Computed values

Calculations on iridium palladium nickel germanide (IrPd₂NiGe₂) (No. 115) with PET-OMat-S (machine-learned potential) yield a lowest optical phonon at the zone centre (negative if imaginary) of 63.00 cm⁻¹.
With GGA-PBE, we obtain for the (010) facet of titanium tantalum silicide (TiTaSi₂) (No. 71) (9.1 Å film) a surface energy of 1.4 J/m2.
With PBE0@PBE, we obtain for a V_Se[0] center (site 2 of 4) in MoWS₂Se₂ (No. 1) (24-atom cell) a theoretical widest gap near the Fermi level of 1.461 eV and a theoretical gap between filled and empty levels of 1.461 eV. In experiments on MoWS2Se2 (alloy, P63/mmc), the optical gap is 1.74 eV (nanostructure, UV-Vis absorbance).
With PW91, we obtain for the (10-10) surface of delafossite PdCoO2 (R-3m) (6.6 Å film) a work function of 4.8 eV. In experiments on PdCoO2 (R-3m), the work function is 7.8 eV (single crystal, (0001) face, scanning tunnelling microscopy).
Calculations on HfTiZr2Si4O16 (C2) with GGA-PBE yield a mean distance from Hf to its 8 nearest neighbours of 2.203 Å and a mean distance from Ti to its 8 nearest neighbours of 2.155 Å.
With PW91, we obtain for a Hᵢ[0] center in magnesium zinc oxide (MgZn₅O₆) (No. 8) (24-atom cell) a theoretical widest gap near the Fermi level of 0.906 eV and a theoretical gap between filled and empty levels of 0.000 eV.
With GGA-PBE, we obtain for the intermetallic WMo(100) surface (No. 65) (4.7 Å film) a density of states within about 0.2 eV of the Fermi level of 1.971 states/eV per atom.
Calculations on Cd₄SeS₃ (No. 221) with MACE-MPA-0 (machine-learned potential) yield a formation energy of -0.5 eV/atom.